Task: estimate the HSE06 result for strontium magnesium lead nitride (SrMg3PbN4) [P1, #1] (Cm order with 46% unlike pairs).
Answer: average volume per atom 14.6 Å3/atom

Q: What does SevenNet-l3i5 (machine-learned potential) give for zirconium chromium antimonide (ZrCrSb) [Pnma, #62] (-0.8% uniaxial strain along [010])?
A: The average volume per atom is 19.2 Å3/atom.

Q: What does PET-MAD-S 1.6 (machine-learned potential) give for hafnium titanium nitride (HfTi4N5) [I4/mmm, #139] (+1.5% uniaxial strain along [110])?
A: The average volume per atom is 10.2 Å3/atom.

Task: estimate the HSE12s result for the La-Mg-Al compound LaMgAl4 [F-43m, #216].
Answer: average volume per atom 20.9 Å3/atom

Q: What does HSE06+D3(BJ) give for strontium ruthenium arsenide (SrRuAs) [P4/nmm, #129]?
A: The average volume per atom is 22.5 Å3/atom.

Task: estimate the rev-vdW-DF2 result for Sb4Te3 [R-3m, #166] (-2.25% biaxial strain in the (0001) plane).
Answer: average volume per atom 31.6 Å3/atom
In experiments on unstrained Sb4Te3 (R-3m), the volume is 31.50 Å³/atom (293 K, diffraction).

Q: What does rev-vdW-DF2 give for Ge2Mg2Se3Te3 [Cm, #8] (+2% biaxial strain in the (001) plane)?
A: The average volume per atom is 26.9 Å3/atom.

Task: estimate the PET-OMat-S (machine-learned potential) result for Fe3Ni5 [R-3m] (at 7.5 GPa).
Answer: average volume per atom 10.2 Å3/atom

Q: What does MACE-MPA-0 (machine-learned potential) give for Zn2SbTi3O8 [R-3m] (+2% biaxial strain in the (10-10) plane)?
A: The average volume per atom is 12.2 Å3/atom.

Task: estimate the PBEsol+U result for Ba2Fe2O5 [P4/mmm] (spins parallel) (remark: doubtful).
Answer: average volume per atom 14.1 Å3/atom

Task: estimate the PBEsol result for As4Bi5Te [Immm, #71].
Answer: average volume per atom 27.5 Å3/atom

Q: What does PBEsol give for AlAs4Ga6N3 [R3m, #160]?
A: The average volume per atom is 15.8 Å3/atom.

Q: What does PET-OMAD-S (machine-learned potential) give for Ga8P7Sb [I-42m, #121] (-0.8% biaxial strain in the (001) plane)?
A: The average volume per atom is 20.8 Å3/atom.

Q: What does PBEsol give for the Ru-Co-Ag-Al compound Ru2CoAgAl6 [Amm2, #38] (at 5 GPa)?
A: The average volume per atom is 13.3 Å3/atom.

Q: What does PBEsol give for hafnium palladium silicide (Hf3Pd4Si4) [Immm, #71]?
A: The average volume per atom is 15.6 Å3/atom.

Task: estimate the PET-OMat-S (machine-learned potential) result for strontium calcium lead telluride (SrCaPb2Te4) [Cmmm, #65].
Answer: average volume per atom 35.4 Å3/atom

Q: What does N12 give for BrCs2F2I3 [I4mm, #107]?
A: The average volume per atom is 38.7 Å3/atom.

Q: What does HSE06+D3 give for C5H6N2O5 [P-1, #2] (at 4 GPa)?
A: The average volume per atom is 7.7 Å3/atom.
When C5H6N2O5 (P-1) at ambient pressure is measured, the volume is 9.51 Å³/atom (298 K, diffraction).

Task: estimate the r2SCAN+D3(BJ) result for C18H4F4N4S4 [P-1] (at 2 GPa).
Answer: average volume per atom 10.8 Å3/atom
Experimentally, C18H4F4N4S4 (P-1) at ambient pressure has a volume of 12.15 Å³/atom (93 K, diffraction).

Task: estimate the r2SCAN result for SSeTi [P-4m2, #115].
Answer: average volume per atom 21.1 Å3/atom

Q: What does r2SCAN give for Ca2LaInS4 [P2/m]?
A: The average volume per atom is 25.6 Å3/atom.

Q: What does HSE06+D3 give for C6H8P2 [P21/c, #14]?
A: The average volume per atom is 10.4 Å3/atom.

Task: estimate the PBEsol result for Mg2PbSe2Te [Immm, #71].
Answer: average volume per atom 25.2 Å3/atom

Task: estimate the PBEsol result for hafnium zirconium nitride (Hf2ZrN2) [R3m, #160] (at 10 GPa).
Answer: average volume per atom 13.2 Å3/atom

Task: estimate the EAM (force field) result for FeCoNi2 [I4/mmm] (+1.2% biaxial strain in the (001) plane).
Answer: average volume per atom 11.2 Å3/atom

Q: What does PBEsol give for hafnium zirconium tin nitride (Hf4ZrSnN8) [Amm2, #38] (+2.4% uniaxial strain along [010])?
A: The average volume per atom is 12.1 Å3/atom.

Q: What does PET-OMat-S (machine-learned potential) give for Hg3MgSSe3 [P3m1, #156]?
A: The average volume per atom is 28.9 Å3/atom.

Task: estimate the PBEsol result for calcium neodymium ruthenium oxide (Ca2NdRuO6) [Fm-3m, #225] (remark: doubtful).
Answer: average volume per atom 13.5 Å3/atom

Task: estimate the r2SCAN result for the Mg-Hf-Ni compound MgHfNi4 [F-43m, #216] (-3.6% biaxial strain in the (001) plane).
Answer: average volume per atom 12.5 Å3/atom

Task: estimate the r2SCAN result for C4Hf2MoSi [P3m1, #156] (P3m1 order with 30% unlike pairs).
Answer: average volume per atom 13.7 Å3/atom

Q: What does HSE06+D3 give for S4Se2Sn2Zr [Cm, #8] (+1.6% uniaxial strain along [010])?
A: The average volume per atom is 24.9 Å3/atom.

Q: What does MACE-MPA-0 (machine-learned potential) give for titanium palladium silicide (TiPdSi2) [P4/mmm, #123]?
A: The average volume per atom is 14.0 Å3/atom.